DFT results

When orthorhombic scandium niobate [Cmc21, no. 36] is calculated with r2SCAN+rVV10, the calculated energy gap is 3.63 eV. In the lab, ScNbO4 (monoclinic wolframite-type, P2/c) shows a band gap of 4.8 eV (powder, UV-vis diffuse reflectance).
We ran HSE06 on hexagonal cesium dibromoiodide [P63/mmc, no. 194] and found that its calculated energy gap is 3.23 eV.